## Zn5S3Se2 (space group C2)
HSE06@PBE results
calculated bandgap: 2.92 eV

## niobium, film, in (110) orientation,, with a thickness of about 12 Å
DFT (PBEsol) results
work function Φ: 4.64 eV

## Ge2NBr (space group Pmn21, no. 31), nanosheet, 1 monolayer
PBE0@PBE results
ionization potential (IP): 6.14 eV

## Ti3Co3Ge2Si (space group P3, no. 143), V_Ge (q = 0) (next to 3 Co and 6 Ti), relative to the pure elements, supercell of 27 atoms
AM05 results
remark: doubtful: it includes the strain energy of another functional's geometry
energy of formation: 3.33 eV

## Hf4ZrN5 (space group Cm, no. 8), V_Hf (q = 0) (site 1 of 4), 30-atom supercell
r2SCAN meta-GGA results
electronic density of states near the Fermi level (within about 0.4 eV): 0.275 states/eV per atom

## GeSiC (space group P3m1, no. 156), (11-20) slab, 9.9 Å thin film
DFT (PBE) results
electronic density of states near the Fermi level (within about 0.2 eV): 0.247 states/eV per atom

## CoAl3 (space group R-3m), (11-20) surface, 5.6 Å film
DFT-LDA results
work function Φ: 4.17 eV

## Cd2AsCl (space group R3m, no. 160), (11-20) slab, 8.8 Å thin film
DFT (PBEsol) results
ionization potential (IP): 5.23 eV

## Al5P3As2 (space group Imm2), (100) surface, 3.9 Å film
HSEsol results
CBM depth below vacuum: 3.58 eV

## HfTa4C5 (space group R-3m)
r2SCAN+SOC results
electronic density of states near the Fermi level (within about 0.4 eV): 0.270 states/eV per atom

## Mg6Zn2Te7Se (space group Imm2, no. 44)
r2SCAN meta-GGA results
density: 5.016 g cm⁻³
average nearest-neighbor distance ⟨d_NN⟩: 2.681 Å
a-axis length: 8.501 Å
lattice constant b: 11.37 Å
unit cell dimension c: 8.555 Å
average nearest-neighbor distance around Te (CN = 6): 2.982 Å

## AuCo2NiSn4 (space group P2/m, no. 10)
DFT (PBE) results
remark: doubtful: it includes the strain energy of another functional's geometry
E_f: -0.10 eV atom⁻¹

## GeSi3 (space group R3, no. 146), Ga_Ge (site 2 of 3), 1/6 substitution
DFT (PBE) results
calculated largest gap near E_F: 0.286 eV
calculated E_LUMO − E_HOMO: 0.000 eV

## Hf2Se3Te (space group P3m1, no. 156), V_Se (q = 0) (site 3 of 3), 24-atom supercell
DFT-LDA results
electronic density of states near the Fermi level (within about 0.4 eV): 0.381 states/eV per atom

## tin monophosphide (space group I4mm, no. 107), (110) slab, 10.8 Å thin film
PET-MAD-S 1.6 (machine-learned potential) results
surface energy σ: 0.52 J/m2

## HfTa2NbO8 (space group Imm2, no. 44), (010) slab, 10.5 Å thin film
r2SCAN meta-GGA results
electronic density of states near the Fermi level (within about 0.2 eV): 0.362 states/eV per atom

## ZnTiO3 (space group Pna21), (010) surface, 7.6 Å film
DFT (PBE) results
CBM depth below vacuum: 4.14 eV

## HfZr2Ti2N5 (space group Immm, no. 71)
r2SCAN+rVV10 results
remark: doubtful: it includes the strain energy of another functional's geometry
E_f: -2.02 eV atom⁻¹

## Ti6Si6C11As (space group Cm, no. 8), long dopant–dopant distance
DFT (PBE) results
remark: doubtful: it includes the strain energy of another functional's geometry
pair binding energy (negative = bound): -1.138 eV

## Ag2SnTe3 (space group Imm2, no. 44)
DFT (PBEsol) results
a-axis length: 4.556 Å
lattice constant b: 13.42 Å
unit cell dimension c: 6.317 Å
density: 6.166 g cm⁻³
average nearest-neighbor distance ⟨d_NN⟩: 2.728 Å
shortest interatomic distance: 2.714 Å

## Ce2ZrS6 (space group P-3m1, no. 164), La_Ce, 1/8 substitution
MACE-MPA-0+D3(BJ) (machine-learned potential) results
substitutional energy: -0.11 eV

## YBiI6 (space group R3, no. 146), nanosheet, number of layers: 2
HSE06@PBE results
calculated bandgap: 3.86 eV

## ZnTlGaO4 (space group R3m, no. 160), (11-20) slab, 6.8 Å thin film
DFT (PBEsol) results
average nearest-neighbor distance ⟨d_NN⟩: 1.953 Å
distance between the top and bottom atomic planes of the slab: 5.485 Å
shortest interatomic distance: 1.845 Å

## wurtzite magnesium selenide (space group P63mc, no. 186), (10-10) slab, 14.6 Å thin film
r2SCAN meta-GGA results
remark: doubtful: it includes the strain energy of another functional's geometry
surface energy σ: 0.51 J/m2

## gallium selenide, Hg_Ga in a sheet, biaxial strain ε_∥ = -1%, Hg doping level 12.5%
PBE+D3(BJ) results
remark: doubtful: the moment doesn't fit the electron count, so bands are partly filled on this k-mesh
total spin moment per cell: 0.750 Bohr magnetons
maximum site-projected spin moment: 0.099 Bohr magnetons

## SrZrTe6 (space group Amm2, no. 38)
DFT (PBE) results
remark: doubtful: it includes the strain energy of another functional's geometry
E_f: -0.68 eV atom⁻¹

## zirconium silicate (space group P2, no. 3)
rigid-ion Morse (force field) results
mean atomic volume: 17.0 Å³ per atom
experiment: ZrSiO4 (I41/amd): volume = 10.94 Å³/atom (diffraction)

## InGa2Sb2Bi (space group P3m1), (11-20) surface, 8.9 Å film
DFT (PBEsol) results
ionization potential (IP): 4.41 eV

## W2SSe3 (space group Pmc21, no. 26), nanosheet, 1 monolayer
DFT-LDA results
remark: doubtful
ionization potential (IP): 5.67 eV

## Fe5Ni (space group R-3m, no. 166), (11-20) slab, 3.9 Å thin film
DFT (PBE) results
work function Φ: 4.43 eV

## tin antimonide (space group P4/mmm, no. 123), (110) slab, 8.7 Å thin film
DFT (PBE) results
average nearest-neighbor distance ⟨d_NN⟩: 2.941 Å
distance between the top and bottom atomic planes of the slab: 7.048 Å
shortest interatomic distance: 2.908 Å

## CoNi2 (space group P-3m1, no. 164), (0001) slab, 12.0 Å thin film
DFT (PBEsol) results
work function Φ: 5.02 eV